DFT results

[LDA] rhombohedral SnAl2MgO6 (R32, no. 155), at 8 GPa: calculated smallest direct gap = 1.789 eV
[PBEsol] Ga5AlP6 (Cm), +1% biaxial strain in the (001) plane: calculated smallest direct gap = 1.452 eV
[HSE06@PBE] wurtzite MgTe (P63mc, no. 186), +2.4% biaxial strain in the (11-20) plane: calculated smallest direct gap = 2.847 eV; vs lab value: unstrained MgTe (β, wurtzite, P63mc): band gap 3.49 eV (direct)
[HSE06] Janus SnSSe (P3m1, no. 156), at 3 GPa: calculated smallest direct gap = 1.731 eV
[AM05] orthorhombic InB2AlP4 (Amm2, no. 38), +1% uniaxial strain along [001]: calculated smallest direct gap = 0.356 eV
[r2SCAN] tetragonal AuCsCl3 perovskite (I4/mmm, no. 139): calculated smallest direct gap = 0.798 eV
[PBEsol] monoclinic Ti2SnPb3O9 (Cm, no. 8): calculated smallest direct gap = 2.595 eV
[SCAN] ZrSiC2 (P3m1): calculated smallest direct gap = 1.361 eV
[HSE06] cubic AlN (Fm-3m, no. 225): calculated smallest direct gap = 7.155 eV; vs lab value: AlN (F-43m): smallest direct gap 5.93 eV (film, spectroscopic ellipsometry)
[HSE06] cubic HfZrPb2O6 (Fm-3m, no. 225): calculated smallest direct gap = 3.489 eV
[HSEsol] cubic SrTiO3 (Pm-3m): calculated smallest direct gap = 3.647 eV; vs lab value: smallest direct gap 3.75 eV (perovskite, ellipsometry)
[r2SCAN] rock-salt BaS, on the lattice of BaSe: calculated smallest direct gap = 2.827 eV; vs lab value: unstrained BaS (NaCl structure, Fm-3m): smallest direct gap 3.94 eV (2 K, at X)
[PBE+D4] hexagonal Na2Te (P63/mmc, no. 194): calculated smallest direct gap = 1.020 eV
[rev-vdW-DF2] trigonal SnBa3I8 (P3m1, no. 156): calculated smallest direct gap = 1.876 eV
[PBE0] MgZnSc4O8 (F-43m), +2.4% uniaxial strain along [001], other dimensions held: calculated smallest direct gap = 6.019 eV
[PBE] GaInAl2TeSe3, 2D slab, -2% biaxial strain in its plane: calculated smallest direct gap = 1.781 eV